Calculated properties

GGA-PBEsol run on HfZr₂Ru₃Co₃Al₃ (space group Imm2) finished: cell volume per atom = 14.2 Å³ per atom
r²SCAN run on InGaAs₂ (space group P4̄m2) finished: cell volume per atom = 25.5 Å³ per atom
SCAN+rVV10 run on Hg₄SSe₃ (space group Amm2) finished: cell volume per atom = 28.0 Å³ per atom
HSE06+D3 run on Te₂BiAsCl₂ (space group Cm) finished: cell volume per atom = 30.7 Å³ per atom
SevenNet-l3i5 (machine-learned potential) run on Sr₂CdAs₂ (space group Cmc2₁) finished: cell volume per atom = 29.6 Å³ per atom; vs experiment: volume 28.52 Å³/atom (150 K, diffraction)
r²SCAN+SOC run on Sn₆CuAg₅ (space group R3̄) finished: cell volume per atom = 22.4 Å³ per atom
r²SCAN+D3(BJ) run on HfZr3Se8 (space group R-3m) finished: cell volume per atom = 26.1 Å³ per atom
r²SCAN run on Ag₆BiPSe₈ (space group F4̄3m) finished: cell volume per atom = 26.9 Å³ per atom
SevenNet-0 (machine-learned potential) run on ZrCoC (space group P-62m) finished: cell volume per atom = 11.6 Å³ per atom
GGA-PBEsol run on YScGa (space group P4/nmm) finished: cell volume per atom = 23.2 Å³ per atom
r²SCAN run on BiSb₂As₅Te₆ (space group Pm) finished: cell volume per atom = 29.7 Å³ per atom
r²SCAN+D3(BJ) run on Ag2HfCl6 (space group P-31m) finished: cell volume per atom = 25.3 Å³ per atom